{"compound": "NaLiZn2I6", "space_group": "Cm", "method": "DFT (r2SCAN)", "remark": "without LO-TO splitting", "top zone-centre optical mode [cm-1]": 214}
{"compound": "Be4IrIn", "space_group": "F-43m", "method": "SevenNet-0+D3(BJ) (machine-learned potential)", "Hill shear modulus [GPa]": 72.50, "Hill Young's modulus EH [GPa]": 196.7, "stiffness matrix element C11 [GPa]": 326.6, "stiffness matrix element C12 [GPa]": 179.8, "stiffness matrix element C44 [GPa]": 71.92, "Poisson's ratio νH in the Hill approximation": 0.357}
{"compound": "AgCuZnSiTe4", "space_group": "I-4", "method": "DFT (PBEsol)", "Hill shear modulus [GPa]": 21.17, "Hill Young's modulus EH [GPa]": 56.22, "stiffness matrix element C11 [GPa]": 72.53, "stiffness matrix element C12 [GPa]": 44.13, "stiffness matrix element C13 [GPa]": 46.03, "stiffness matrix element C33 [GPa]": 71.96}
{"compound": "antifluorite magnesium silicide", "system": "+3% (110) biaxial strain, out-of-plane dimension fixed", "method": "SevenNet-0+D3(BJ) (machine-learned potential)", "strain energy per atom [meV/atom]": 15.05, "half-trace of the in-plane stress tensor (compression negative) [GPa]": 3.552}
{"compound": "Sr3Al2As4", "space_group": "C2/m", "method": "PET-OMAD-S (machine-learned potential)", "Hill shear modulus [GPa]": 18.08, "Hill Young's modulus EH [GPa]": 46.48, "Poisson's ratio νH in the Hill approximation": 0.286, "longitudinal wave velocity of the polycrystalline aggregate [km s⁻¹]": 3.693, "speed of sound (shear waves, polycrystal) [km s⁻¹]": 2.023, "θD from elastic constants [K]": 227.4}
{"compound": "Ca5SSe4", "space_group": "Immm", "method": "DFT (PBEsol)", "speed of sound (shear waves, polycrystal) [km s⁻¹]": 3.126, "θD from elastic constants [K]": 353.9}
{"compound": "anatase-type zirconium oxide", "space_group": "I41/amd", "system": "+2.4% (110) biaxial strain, out-of-plane dimension fixed", "experiment": "unstrained ZrO2 (P21/c): band gap 5.5 eV", "method": "hybrid DFT (HSE06)", "calculated E_gap [eV]": 5.44}
{"compound": "CaInGeH", "space_group": "P3m1", "method": "DFT (PBEsol)", "incompressibility [GPa]": 48}